{"formula": "WO3", "sg": "P-421c", "case": "no spin", "lab value": "WO3 (P21/c): volume 13.24 Å³/atom (diffraction)", "xc": "r2SCAN", "volume [Å³ per atom]": 13}
{"formula": "Mn3FeNi6", "sg": "P4/mmm", "xc": "r2SCAN", "volume [Å³ per atom]": 12}
{"formula": "BaAs₂O₆", "sg": "No. 5", "xc": "r2SCAN+rVV10", "volume [Å³ per atom]": 15}
{"formula": "Tl₂Si₂O₅", "sg": "No. 202", "xc": "r2SCAN", "volume [Å³ per atom]": 21}
{"formula": "Mg₃Zr₄NbN₈", "sg": "No. 166", "xc": "r2SCAN", "volume [Å³ per atom]": 11}
{"formula": "Mg₄NiO₅", "sg": "No. 194", "xc": "r2SCAN+U", "volume [Å³ per atom]": 9}
{"formula": "PbBiAsF₂", "sg": "No. 160", "xc": "rev-vdW-DF2", "volume [Å³ per atom]": 23}
{"formula": "Sc5Zr4TiCo5Ni5As10", "sg": "R3m", "xc": "r2SCAN", "volume [Å³ per atom]": 16}
{"formula": "antimony(III) oxide fluoride (SbOF)", "sg": "No. 14", "lab value": "SbOF (Pnma): volume 16.62 Å³/atom (diffraction)", "xc": "vdW-DF-cx", "volume [Å³ per atom]": 16}
{"formula": "Si₂CS₂", "sg": "No. 119", "xc": "HSE06", "volume [Å³ per atom]": 19}
{"formula": "Cu₂BeGeS₄", "sg": "No. 121", "xc": "HSE06", "volume [Å³ per atom]": 17}
{"formula": "YTaIr₂Sb₂", "sg": "No. 122", "xc": "r2SCAN", "volume [Å³ per atom]": 21}
{"formula": "ordered In₀.₅Ga₁.₅O₃", "sg": "No. 148", "xc": "r2SCAN", "volume [Å³ per atom]": 10}
{"formula": "CsMgGaTe₃", "sg": "No. 63", "xc": "optB86b-vdW", "volume [Å³ per atom]": 35}
{"formula": "Mg4P6N12S", "sg": "I-43m", "lab value": "volume 12.37 Å³/atom (diffraction)", "xc": "r2SCAN", "volume [Å³ per atom]": 12}
{"formula": "In₂SnO₅", "sg": "No. 63", "xc": "HSE06", "volume [Å³ per atom]": 14}